MgCuPI (space group P4/mmm) by SCAN => electronic density of states near the Fermi level (within about 0.2 eV) 0.602 states/eV per atom, Fermi velocity averaged over the Fermi surface 4.250 10⁵ m/s
MgV2O6 (space group C2/m) by PBEsol => V/N 13 Å3/atom [lab value: volume = 11.28 Å³/atom (diffraction)]
WSSe (space group P-6m2) by r2SCAN+rVV10 => calculated direct band gap 1.081 eV [lab value: WSSe (alloy, P63/mmc): optical gap = 1.77 eV (1 layer, micro-photoluminescence peak)]
NbP (space group I41md) by PBE => VRH shear modulus G 109.1 GPa, aggregate Young's modulus Y (VRH) 274.4 GPa, elastic stiffness coefficient c11 326.4 GPa, elastic stiffness coefficient c12 151.0 GPa, elastic stiffness coefficient c13 123.3 GPa, elastic stiffness coefficient c33 263.4 GPa [lab value: C11 = 350 GPa (tetragonal non-centrosymmetric, single crystal, 77 K, ultrasound pulse-echo), C33 = 280 GPa (tetragonal, 1.8 K, ultrasound pulse-echo with density)]
Y3AlO6 (space group R3) by PBEsol (remark: doubtful) => direction-averaged hole mass mh (harmonic mean) 2.181 mₑ
Cd3CoS4 (space group Amm2) by PBEsol (remark: doubtful: it includes the strain energy of another functional's geometry) => ΔHf -0.4 eV atom⁻¹
MoSSe, nanosheet, εyy = +1.6%, other strain components zero, y in-plane and ⊥ shortest lattice vector by HSE06@PBE (remark: doubtful) => ionization potential (IP) 6.1 eV
NaCl-type LaN by PBEsol => vL (polycrystal) 5.729 km/s, aggregate shear-wave velocity VS 3.248 km/s, θD from the mean sound velocity 407.1 K [lab value: Debye temperature = 300 K (B1, calorimetric, computed per mole of metal atoms only, low-temperature specific heat)]